DFT results

At the DFT (r2SCAN) level, CdCu2PbTe4 [I-42m] shows a formation energy of -0.24 eV per atom. According to DFT-PBEsol, C15 Co2La (remark: without LO-TO splitting) has a highest zone-center phonon frequency of 222 cm⁻¹. At the hybrid DFT (HSE06) level, LaTi2Ga2 [I4/mmm] (on the lattice of LaSc2Ga2) shows a density of states within about 0.2 eV of the Fermi level of 0.697 states/eV per atom, a spin polarisation near the Fermi level of 8.02 % and a largest spin moment on one atom of 1.189 μB. According to PET-OMat-S (machine-learned potential), AuSn2 [Fm-3m] (remark: without LO-TO splitting) has a highest zone-center phonon frequency of 94 cm⁻¹. According to hybrid DFT (HSE06), ScGaAl2N4 [Cmmm] (+0.75% uniaxial strain along [100]) (remark: without LO-TO splitting) has a highest zone-center phonon frequency of 770 cm⁻¹. According to DFT (r2SCAN), As2BaCaMg2P2Sr2 [Cm] has a hole mass (harmonic mean over directions) of 0.582 m_e, a highest zone-centre vibration of the computed cell of 331.9 cm⁻¹ and an energy of mixing from SrCaMgPAs and SrBaMgPAs in the Cmc21 structure of 16.09 meV/atom. At the DFT-PBEsol level, Bi2KNbO6 [C2/m] shows a volume of 15.4 Å³ per atom. According to DFT (r2SCAN), AgLaLu4S8 [R3m] has a volume of 25.4 Å³ per atom. At the hybrid DFT (HSE06) level, chalcopyrite CuGaTe2 (+1.5% uniaxial deformation along [110]) shows a lattice constant a of 6.109 Å, a lattice constant c of 11.94 Å, a density of 5.793 g/cm³, a mean distance to the nearest neighbour of 2.609 Å, a shortest distance from Te to its first shell of neighbours of 2.598 Å and a longest distance from Te to its first shell of neighbours of 2.651 Å. In the lab, unstrained CuGaTe2 (chalcopyrite, I-42d) shows a = 6.013, c = 11.93 Å (298 K) and a density of 5.95 g/cm³ (298 K). At the rVV10 level, MoS5TeV2 [P3m1] (lattice fixed to that of W2MoS5Te) shows a net magnetic moment of 0.18 μB per atom. According to SOGGA11, famatinite-type As4GaIn3 (remark: doubtful: the gap is so narrow that the bands may be crossed or inverted) has a computed band gap of 0.10 eV. In the lab, In0.75Ga0.25As (alloy, F-43m) shows a band gap of 0.57 eV (12 K, band-to-band photoluminescence peak). According to DFT (r2SCAN), CaPt2Zr [P4/mmm] has a resistivity from phonons at 300 K (in the basal plane) of 16.59 μΩ cm, a resistivity from phonons at 300 K (along c) of 24.73 μΩ cm, an electron-phonon coupling constant λ of 0.417 and an electrons' mean free path at 300 K of 7.182 nm.